Simulation summary

formula  symmetry  case  method  remark  result  experiment
Si7 Sn1  P-4m2  -  PBEsol  -  V/N 21.6 Å³/atom  -
YTiMoIr2  I-4m2  -  PET-OMat-S (machine-learned potential)  -  C44 40.45 GPa; ν_VRH 0.368; vL (polycrystal) 4.560 km s⁻¹; transverse sound velocity vt of the polycrystalline aggregate 2.083 km s⁻¹; Debye temperature ΘD from the average sound velocity 259.9 K  -
Ag1 Sn1 Y1  F-43m  -  PBEsol  doubtful  room-temperature resistivity 42.3 micro-ohm cm  -
hcp Fe  -  +0.75% shear strain between [0001] and [1-100]  PBEsol  -  lowest ω_opt(Γ) (< 0 if imaginary) 247.8 cm-1  -
Au1 Ta1  Cmme  -  HSE06  doubtful: it includes the strain energy of another functional's geometry  formation enthalpy -0.10 eV per atom  -
Al2 Ba1 S4  Ama2  -  revPBE0  -  calculated minimum direct energy gap 5.304 eV  Al2 Ba1 S4 (cubic, Pa-3): band gap 4.1 eV
Cd1 Pb2 Se4 Sn1  R3m  -  PBEsol  -  a-axis length 4.215 angstrom; c 41.01 angstrom; D_calc 7.591 g/cm³; mean nearest-neighbour distance 2.945 angstrom  -
Al3 As1 N1 P1  P3m1  -  PBEsol  -  C44 36.90 GPa; ν_VRH 0.323; empirically predicted hardness HV 5.699 GPa; vL (polycrystal) 6.756 km s⁻¹; transverse sound velocity vt of the polycrystalline aggregate 3.454 km s⁻¹; Debye temperature ΘD from the average sound velocity 443.1 K  -
Au1 Cu2 In1  P4/mmm  -  HSE06  -  formation enthalpy -0.12 eV per atom  -
Mo6 Ti1 V4 Zr1  C2/m  -  r2SCAN  -  V/N 15.2 Å³/atom  -
Sb2 Sn1 Zn1  R3m  -  r2SCAN  -  lowest ω_opt(Γ) (< 0 if imaginary) 36.67 cm-1  -
In4 La1 Y1  F-43m  -  PET-OMAD-S (machine-learned potential)  -  lowest ω_opt(Γ) (< 0 if imaginary) 34.35 cm-1  -
Hg3 Mg1 Se3 Te1  Cm  -  evGW0@r2SCAN  -  calculated minimum direct energy gap 0.552 eV  -
Br1 Cl1 Ge1  Pnma  on the lattice of GeClI  rVV10  without LO-TO splitting  highest-frequency Γ mode without LO–TO splitting 274 cm-1  -
Ag1 Au1 S1  P2_1/m  -2% biaxial strain in the (100) plane  HSE06+D3(BJ)  -  calculated minimum direct energy gap 0.696 eV; total energy per atom referenced to zero strain 3.796 meV atom⁻¹; average in-plane stress (tensile positive) -1.475 GPa  -
Pt1 S2 Sn1 Te2  P3m1  -  HSE06+D3(BJ)  -  density of states within about 0.2 eV of the Fermi energy 0.191 states/eV per atom  -
Al1 N5 Sc2 Y2  R3m  -  r2SCAN  -  formation enthalpy -1.81 eV per atom  -
Ba1 Sn2  Pnma  -  HSE03  -  V/N 37.0 Å³/atom  Ba1 Sn2 (P-3m1): volume 34.65 Å³/atom (293 K, diffraction)
Bi1 Sb1 Se1 Te2  R-3m  -  HSE06  -  calculated minimum direct energy gap 0.497 eV; directional harmonic mean hole mass ⟨1/mh*⟩⁻¹ 0.150 m_e  -
Au1 Ni3 Sn2  P6/mmm  on the lattice of Ni3InSn2  PBEsol  -  calculated bandgap 0.00 eV  -
Mg6InSn  P4/mmm  -  r2SCAN  -  V/N 22.2 Å³/atom  -
In1 N6 Y5  P2/m  +1.6% biaxial strain in the (010) plane  r2SCAN  -  lowest ω_opt(Γ) (< 0 if imaginary) 70.59 cm-1  -
WNb3SSe7  P3m1  -  rVV10  -  C33 54.16 GPa; C44 5.17 GPa; ν_VRH 0.312  -
SrV2PdO8  P-3  -  LC-ωPBE  -  calculated bandgap 8.98 eV  -